Calculated properties

When trigonal Au2In2MgSr (P-3m1) is calculated with r2SCAN+SOC, the atomic volume is 24 Å3/atom.
When InAl2P3 (I-4m2) is calculated with PET-OMat-S (machine-learned potential), the atomic volume is 23 Å3/atom.
When rhombohedral SbSc2Se (R-3m) is calculated with LDA, the atomic volume is 21 Å3/atom.
We ran PET-OMat-S (machine-learned potential) on IrPtSn4 (P4/mmm) (+0.8% biaxial strain in the (001) plane) and found that its atomic volume is 23 Å3/atom.
We ran GAM on monoclinic Li2NaO6Ta3 (Cm) and found that its atomic volume is 11 Å3/atom.
We ran LDA+U on LaLuV2O8 (I-4m2) and found that its atomic volume is 13 Å3/atom.
We ran PBEsol on tetragonal NbTa2W5 (I4/mmm) and found that its atomic volume is 16 Å3/atom.
We ran r²SCAN on GaScIn2N4 (Cm) and found that its atomic volume is 12 Å3/atom.
When tetragonal CuMg2Sc (P4mm) is calculated with r²SCAN, the atomic volume is 20 Å3/atom.
When Ca2IrH5 (I4mm) is calculated with r²SCAN, the atomic volume is 12 Å3/atom.
We ran LDA on monoclinic Mg2STe (Cm) and found that its atomic volume is 26 Å3/atom.
As measured, BaO3Sn (Pm-3m) has a volume of 13.87 Å³/atom (diffraction). When cubic BaO3Sn (Pm-3m) is calculated with LDA, the atomic volume is 14 Å3/atom.